Simulation summary

Task: estimate the HSEsol+SOC result for the (11-20) surface of Cd2In2O5 (R3m) (7.1 Å film).
Answer: computed smallest direct gap 1.887 eV

Task: estimate the HISS result for a (010)-oriented Y<sub>2</sub>ScIn<sub>3</sub>Se<sub>6</sub> surface (C2/m) (d<sub>slab</sub> = 6.0 Å).
Answer: computed smallest direct gap 1.365 eV

Task: estimate the HISS result for the (100) surface of NaMg2InSe4 (I-42m) (6.2 Å film).
Answer: computed smallest direct gap 2.613 eV

Q: What does LDA give for an isolated sheet of AlSiTe (R-3m) (1 monolayer)?
A: The computed smallest direct gap is 1.716 eV.

Q: What does GW (G0W0@r²SCAN) give for monoclinic GeBiSbTe4 (Pm, No. 6)?
A: The computed smallest direct gap is 0.477 eV.
In the lab, GeBiSbTe4 (trigonal, R-3m) shows a band gap of 0.2 eV.

Q: What does PBE0@PBE give for a (001)-oriented ordered Ge<sub>0.5</sub>Si<sub>0.5</sub>O<sub>2</sub> surface (P-42<sub>1</sub>m) (d<sub>slab</sub> = 11.2 Å)?
A: The computed smallest direct gap is 3.712 eV.

Task: estimate the PBEsol result for a (100)-oriented KSnBr<sub>3</sub> surface (Cmcm) (d<sub>slab</sub> = 4.3 Å).
Answer: computed smallest direct gap 2.421 eV

Task: estimate the LDA result for ordered In<sub>0.5</sub>Al<sub>0.5</sub>Se (P-1).
Answer: computed smallest direct gap 0.831 eV

Q: What does HSE06 give for a (100)-oriented AgCd<sub>2</sub>GaSe<sub>4</sub> surface (I-42m) (d<sub>slab</sub> = 12.0 Å)?
A: The computed smallest direct gap is 1.810 eV.
Measurements on bulk AgCd2GaSe4 (Pmn21) find a band gap of 1.7 eV (293 K, optical absorption edge).

Q: What does HSE06 give for a (11-20)-oriented MgLa<sub>2</sub>NbO<sub>6</sub> surface (R-3) (d<sub>slab</sub> = 5.7 Å)?
A: The computed smallest direct gap is 0.359 eV.

Task: estimate the r2SCAN result for a (101)-oriented HfO<sub>2</sub> surface (P4<sub>2</sub>/nmc) (d<sub>slab</sub> = 11.7 Å).
Answer: computed smallest direct gap 4.928 eV
When bulk HfO2 (monoclinic, P21/c) is measured, the smallest direct gap is 5.61 eV (powder, 300 K, diffuse reflectance).

Task: estimate the HSE12+SOC result for trigonal Na2ThF6 (P-31m, No. 162).
Answer: computed smallest direct gap 9.285 eV

Q: What does HSEsol give for the (010) surface of Pb2Cd2SnSe5 (R-3m) (8.4 Å film)?
A: The computed smallest direct gap is 1.526 eV.

Task: estimate the HSE12s+SOC result for a (010)-oriented GaAlSSe<sub>2</sub> surface (Cc) (d<sub>slab</sub> = 11.5 Å).
Answer: computed smallest direct gap 3.025 eV

Q: What does LAK give for In<sub>3</sub>PAs<sub>2</sub> (Imm2)?
A: The computed smallest direct gap is 0.851 eV.
As measured, In3PAs2 (alloy, F-43m) has a band gap of 0.7 eV (0 K, transmission edge and photoluminescence).

Q: What does rMS-RPBEl give for a (10-10)-oriented PbSnSSe surface (R-3m) (d<sub>slab</sub> = 3.6 Å)?
A: The computed smallest direct gap is 1.033 eV.